First-principles data

Task: estimate the PBE+D3(BJ) result for GaSbSTe2 (space group R3m).
Answer: volume 26.3 Å³ per atom

Q: What does PBE give for 15R-SiC (space group R3m)?
A: The volume is 10.5 Å³ per atom.
Experimentally, SiC (P3m1) has a volume of 10.33 Å³/atom (diffraction).

Q: What does PET-OMat-S (machine-learned potential) give for CaCeFe₂O₆ (space group #155) (at 2 GPa)?
A: The volume is 11.7 Å³ per atom.

Q: What does TPSS give for NiCu₂Al (space group #166)?
A: The volume is 12.1 Å³ per atom.

Q: What does PBE give for Pt₂NiCu₃ (space group #164)?
A: The volume is 13.3 Å³ per atom.

Task: estimate the PBEsol result for NbTi5C2N2 (space group C2) (-2% biaxial strain in the (001) plane).
Answer: volume 11.2 Å³ per atom

Task: estimate the LDA result for Cd3ZnS3Se (space group Pm) (+2.25% uniaxial strain along [010]).
Answer: volume 23.2 Å³ per atom

Task: estimate the r2SCAN result for cubic SrZrO₃ (at 5 GPa).
Answer: volume 13.9 Å³ per atom
Experimentally, SrZrO3 (Pnma) at ambient pressure has a volume of 13.79 Å³/atom (diffraction).

Task: estimate the PBEsol result for WNbO₄ (space group #65).
Answer: volume 11.3 Å³ per atom

Task: estimate the PET-MAD-S 1.6 (machine-learned potential) result for Ag₂CuSn (space group #25).
Answer: volume 17.3 Å³ per atom

Q: What does r2SCAN+SOC give for WN (space group #186)?
A: The volume is 11.7 Å³ per atom.
Measurements on WN (P-6m2) find a volume of 10.23 Å³/atom (diffraction).

Task: estimate the PET-OMat-S (machine-learned potential) result for PbFCl-type ZrOS (-1.5% biaxial strain in the (001) plane).
Answer: volume 13.7 Å³ per atom
In the lab, unstrained ZrOS (P213) shows a volume of 15.40 Å³/atom (diffraction).

Task: estimate the LDA result for NiCu₂ (space group #139).
Answer: volume 10.5 Å³ per atom

Q: What does PBEsol+U give for ZnCd₂F₂Br₄ (space group #123)?
A: The volume is 26.8 Å³ per atom.

Task: estimate the PBE result for In2GaAlN4 (space group Fmm2).
Answer: volume 13.4 Å³ per atom

Q: What does PBE give for RbOH (space group #63)?
A: The volume is 18.7 Å³ per atom.